DFT results

formula; space group; system; method; remark; result; experimental value
La2YAlO6; C2/m; on the lattice of La2ScAlO6; mBJ; -; hole effective mass mh* harmonically averaged over directions 1.450 m0; -
SnGe2S3; P3m1; -; DFT-LDA; doubtful: the gap is so narrow that the bands may be inverted; hole effective mass mh* harmonically averaged over directions 0.133 m0; -
YSc2Al3N6; C2/m; (001) biaxial strain, ε = +1%; DFT (PBEsol); -; "hole effective mass mh* harmonically averaged over directions 0.465 m0; E(ε) − E(0) 2.936 meV per atom; mean biaxial stress (tension positive) 4.596 GPa"; -
ZrTi3O8; P-4m2; -; DFT (PBE); doubtful; hole effective mass mh* harmonically averaged over directions 2.634 m0; -
GeSi3O8; Cmmm; +1.6% biaxial strain in (001), no Poisson relaxation; DFT-LDA; -; "hole effective mass mh* harmonically averaged over directions 1.248 m0; E(ε) − E(0) 7.307 meV per atom; mean biaxial stress (tension positive) 8.692 GPa"; -
Ge3Si11; Imm2; -; DFT (r2SCAN); -; hole effective mass mh* harmonically averaged over directions 0.198 m0; -
niobium pentoxide (Nb2O5); Pmmn; +2.25% biaxial strain in (010), no Poisson relaxation; DFT (r2SCAN); -; "hole effective mass mh* harmonically averaged over directions 2.201 m0; E(ε) − E(0) 12.82 meV per atom; mean biaxial stress (tension positive) 6.454 GPa"; -
H4SnN2F2; C2/m; -; r2SCAN+D3(BJ); doubtful; hole effective mass mh* harmonically averaged over directions 0.981 m0; -
Ge2Bi2SeTe4; Cm; -; WC; doubtful: the gap is so narrow that the bands may be inverted; hole effective mass mh* harmonically averaged over directions 0.103 m0; -
YScSi2O7; C2; (001) biaxial strain, ε = +3.6%; r2SCAN+D3(BJ)-ATM; -; hole effective mass mh* harmonically averaged over directions 2.127 m0; -
In3Al2Sb5; C2; on the lattice of Ga3Al2Sb5; TPSS; -; hole effective mass mh* harmonically averaged over directions 0.151 m0; -
Ti2Pt2SiGe; P-4m2; -; DFT (PBE); -; hole effective mass mh* harmonically averaged over directions 0.699 m0; -
cesium thallium trichloride (CsTlCl3); Fm-3m; -; vdW-DF2; -; hole effective mass mh* harmonically averaged over directions 0.708 m0; -
BaHF; F-43m; -; DFT-LDA; doubtful; hole effective mass mh* harmonically averaged over directions 4.738 m0; -
Sb2SSeI2; P2_1/m; -2.4% axial strain along [001] at fixed cross-section; PBE+D3(BJ); doubtful; hole effective mass mh* harmonically averaged over directions 0.942 m0; -
SnSiO4; P-42_1m; (001) biaxial strain, ε = -0.75%; DFT (PBE); -; "hole effective mass mh* harmonically averaged over directions 1.551 m0; E(ε) − E(0) 1.398 meV per atom; mean biaxial stress (tension positive) -2.566 GPa"; -
K5Sr2As3; I4/mmm; -; DFT (PBE); doubtful: the gap is so narrow that the bands may be inverted; hole effective mass mh* harmonically averaged over directions 0.378 m0; -
Mg4HfTiSe8; P222_1; -; MS2; -; hole effective mass mh* harmonically averaged over directions 0.579 m0; -
GaAl5P3As3; P3m1; +2% biaxial strain in the (0001) plane, other dimensions held; PBEsol+D3(BJ); -; "hole effective mass mh* harmonically averaged over directions 0.271 m0; E(ε) − E(0) 10.25 meV per atom; mean biaxial stress (tension positive) 3.762 GPa"; -
CuFeZr2O6; R3; -; DFT (PBE); doubtful: the gap is so narrow that the bands may be inverted; hole effective mass mh* harmonically averaged over directions 6.316 m0; -
Al3InGaN5; R3m; -; DFT-LDA; doubtful; hole effective mass mh* harmonically averaged over directions 1.263 m0; -
PbZnSiSe4; I-4; -; r2SCAN+rVV10; -; hole effective mass mh* harmonically averaged over directions 0.736 m0; -
BaGe6N8; Imm2; -; DFT (PBEsol); -; hole effective mass mh* harmonically averaged over directions 1.242 m0; -
SrAl2ZrO6; I-42m; -; DFT (PBEsol); -; hole effective mass mh* harmonically averaged over directions 0.975 m0; -
low quartz (silica); -; at a pressure of 8 GPa; optB88-vdW; doubtful; hole effective mass mh* harmonically averaged over directions 4.481 m0; -
alpha-beryllium chloride; -; +3.6% biaxial strain in (001), no Poisson relaxation; r2SCAN+D3(BJ); -; "hole effective mass mh* harmonically averaged over directions 3.293 m0; E(ε) − E(0) 3.088 meV per atom; mean biaxial stress (tension positive) 0.538 GPa"; -
BaPbZr2O6; Pmm2; +3% axial strain along [001] at fixed cross-section; rVV10; doubtful; hole effective mass mh* harmonically averaged over directions 1.832 m0; -
Mg3Hf2O7; Cmc21; +4.5% biaxial strain in the (001) plane, other dimensions held; DFT (PBEsol); -; "hole effective mass mh* harmonically averaged over directions 0.895 m0; E(ε) − E(0) 44.33 meV per atom; mean biaxial stress (tension positive) 13.60 GPa"; -
spinel manganese thiochromite; -; -; DFT (r2SCAN); not the ground state; "hole effective mass mh* harmonically averaged over directions 1.011 m0; maximum atom-resolved spin moment 4.154 Bohr magnetons"; ordered moment = 4.7 μB (powder, for Mn, 4.2 K, neutron diffraction)
Pb2HfTiO6; Imm2; -; DFT (PBEsol); -; hole effective mass mh* harmonically averaged over directions 0.493 m0; -
PbHgS2; I4/mcm; -; DFT (PBE); doubtful: the gap is so narrow that the bands may be inverted; hole effective mass mh* harmonically averaged over directions 0.419 m0; -
chalcopyrite silver aluminum telluride; -; -; PBE+D3(BJ); -; hole effective mass mh* harmonically averaged over directions 0.289 m0; -